First-principles data

Formula & Symmetry & Case & Functional & Remark & Result & measured \\
\hline
LaScTe & P4/nmm, no. 129 & (100)-oriented surface, 6.7-Å-thick slab & r2SCAN & - & electronic density of states near the Fermi level (within about 0.2 eV) 1.143 states/eV per atom & - \\
rock-salt ZrC & Fm-3m & - & PBE & - & electronic density of states near the Fermi level (within about 0.4 eV) 0.156 states/eV per atom & - \\
N$_{5}$Ti$_{3}$Zr$_{2}$ & C2/m, no. 12 & - & PET-MAD-S 1.6 (machine-learned potential) & - & lowest optical-branch frequency at the BZ center (negative for an imaginary mode) 179.5 cm⁻¹ & - \\
GeSiZr & C2/c, no. 15 & - & PBE & - & electronic density of states near the Fermi level (within about 0.2 eV) 0.319 states/eV per atom & - \\
LiCa2Ag3 & P-3m1 & - & r2SCAN & - & electronic density of states near the Fermi level (within about 0.4 eV) 0.457 states/eV per atom & - \\
CoFeNiPt & P4/mmm, no. 123 & - & PBE & - & electronic density of states near the Fermi level (within about 0.4 eV) 0.819 states/eV per atom; spin polarization ratio near the Fermi energy -42.42 %; largest local magnetic moment (spin contribution) 2.885 μB & - \\
TaCl4 & C2/m & - & LDA & doubtful: it includes the strain energy of another functional's geometry & E$_{form}$ -1.52 eV/atom & formation enthalpy = -705 kJ/mol, or -1.461 eV/atom (monoclinic, 298 K) \\
B$_{5}$GaN$_{5}$P & P3m1, no. 156 & neutral boron monovacancy (site 2 of 5), calculated in a cell of 48 atoms & PBE & - & average outward displacement of the defect's nearest neighbors 0.174 Å; maximum atomic displacement in the host lattice 0.218 Å & - \\
zinc tin arsenide (ZnSnAs$_{2}$) & R3m, no. 160 & - & LDA & - & electronic density of states near the Fermi level (within about 0.4 eV) 0.121 states/eV per atom & - \\
CdSSeZn & R3m, no. 160 & (11$\bar{2}$0)-oriented surface, 8.1-Å-thick slab & HSE06 & - & VBM depth below vacuum 6.49 eV & - \\
D023 ZrAl3 & I4/mmm & (100) surface, 6.0 Å film & LDA & - & work function Φ 4.46 eV & ZrAl3 (phase not stated): work function = 3.31 eV (1400 K, approximate) \\
BrCdCl$_{5}$Ti & - & sheet & PBEsol & - & electron affinity (EA) 5.67 eV & - \\
novgorodovaite (CaCH$_{2}$O$_{3}$Cl) & - & - & MACE-MPA-0 (machine-learned potential) & - & average volume per atom 12.5 Å3/atom & volume = 11.88 Å³/atom (diffraction) \\
Ba3Ge2 & P43212 & - & PET-MAD-S 1.6 (machine-learned potential) & - & E$_{form}$ -0.69 eV/atom & - \\
silicon-XII & - & neutral interstitial silicon, 32-atom cell, μ$_{i}$ = μ$_{i}$(pure element) & r2SCAN & doubtful: it includes the strain energy of another functional's geometry & ΔE$_{f}$ 3.01 eV & - \\
Zr4Pd2O & Fd-3m & N substituting for O, 1 in 4 & PBEsol & - & cell length a 12.38 Å; average distance from the dopant site to its 6 nearest neighbors 2.267 Å; ΔV/V (per-atom volumes) 0.018 % & - \\